Computed values

| Crystal | Symmetry | System | measured | Theory | Remark | Result |
|---|---|---|---|---|---|---|
| YAl₂Ge₂ | P-3m1, No. 164 | bismuth-for-germanium substitution (BiGe), sublattice concentration 1/12 | - | revTPSS | doubtful: it includes the strain energy of another functional's geometry | substitution energy E_sub 1.50 eV |
| Cd3SeTe2 | P3m1 | neutral Cd vacancy (next to 1 Se and 3 Te), 24-atom cell | - | BLYP | doubtful | total spin magnetic moment of the cell 0.289 μB; maximum atom-resolved spin moment 0.075 μB |
| Na₂ZnGeO₄ | C2/m, No. 12 | - | Na2ZnGeO4 (Pc): volume = 13.26 Å³/atom (diffraction) | SevenNet-l3i5 (machine-learned potential) | - | average volume per atom 10.9 Å^3/atom |
| Mo₂S₂SeTe | Cm, No. 8 | - | - | PET-OMat-S+D3(BJ) (machine-learned potential) | without LO-TO splitting | maximum zone-center phonon frequency (no LO-TO splitting) 432 cm-1 |